First-principles data

Calculations on SbClBr2 in P1 with HSE06+D3(BJ) yield a computed energy gap of 3.78 eV.

Calculations on In3AlSe6 in Cm with DSH yield a computed energy gap of 1.35 eV.

Calculations on ZnIn4N4S in R3m with HSE yield a computed energy gap of 0.45 eV.

Calculations on ordered AgIn₀.₅Ga₀.₅Se₂ in I4̄ (on the lattice of Ag2InGaS4) with RS-DDH+SOC yield a computed energy gap of 1.31 eV. In the lab, unstrained AgIn0.5Ga0.5Se2 (alloy, I-42d) shows a band gap of 1.4 eV (optical transmission edge).

Calculations on ordered Na₂Se₀.₅S₀.₅ in P4/mmm with HSE06@PBE yield a computed energy gap of 3.16 eV.

Calculations on NiFe₂Re in P4/mmm (at 2.5 GPa) with PBEsol+DMFT yield a computed energy gap of 0.00 eV.

Calculations on SnTe2 in P63/mmc with HSE12 yield a computed energy gap of 0.00 eV.

Calculations on Bi₃Pb₂K₄Sb in Cm with HSE (remark: doubtful) yield a computed energy gap of 0.33 eV.

With HSE, we obtain for GaAl₃GeO₈ in Cm a computed energy gap of 5.51 eV.

With r2SCAN+D3(BJ), we obtain for SnCaSe₃ in Pnma a computed energy gap of 0.58 eV.

With GGA-PBEsol, we obtain for CoAl3 in P63/mmc a computed energy gap of 0.00 eV.

With DD-RSH-CAM, we obtain for AlN in P4₂/mnm (+3% uniaxial strain along [110], other dimensions held) a computed energy gap of 5.74 eV. In the lab, unstrained AlN (phase not stated) shows a band gap of 6.2 eV (extrapolated to 0 K, Varshni fit).

With B3PW91, we obtain for K2NiF4-type Ca2SiO4 in I4/mmm (+2.4% uniaxial strain along [110], other dimensions held) a computed energy gap of 6.43 eV.

Calculations on Pt₃YP in P4mm (-1% biaxial strain in the (001) plane) with HSEsol yield a computed energy gap of 0.00 eV.

Calculations on W₂InScO₈ in P3̄m1 (at 4 GPa) with HSE yield a computed energy gap of 3.57 eV.

Calculations on VN₂S₆ in R3 (+1.5% biaxial strain in the (0001) plane) with HISS yield a computed energy gap of 0.00 eV.

With LDA (VWN), we obtain for AlAgNiTi in F4̄3m (at 8 GPa) a computed energy gap of 0.00 eV.

Calculations on 2H-WSe2 in P63/mmc (+2.25% biaxial strain in the (0001) plane) with HSE06+D3(BJ) yield a computed energy gap of 1.24 eV. When unstrained WSe2 (layer-type, P63/mmc) is measured, the band gap is 1.2 eV.

With HSE, we obtain for Pb₆SSe₅ in C2/m (+0.5% biaxial strain in the (100) plane) a computed energy gap of 0.76 eV.

Calculations on ordered Cs₀.₂₅Rb₀.₇₅Sr₀.₅Ca₀.₅As in Fmm2 with evGW@r2SCAN yield a computed energy gap of 2.28 eV.

Calculations on YNi3Au2 in P6/mmm with BEEF-vdW yield a computed energy gap of 0.00 eV.

Calculations on YLaCN₂O₂ in P3m1 (at 15 GPa) with GW (G0W0 from PBE) yield a computed energy gap of 5.06 eV.

With HSE, we obtain for Zn2Hg3Te5 in I-4m2 a computed energy gap of 0.68 eV.

With HSE, we obtain for Ag₂SrTe₂ in Fmmm a computed energy gap of 1.30 eV.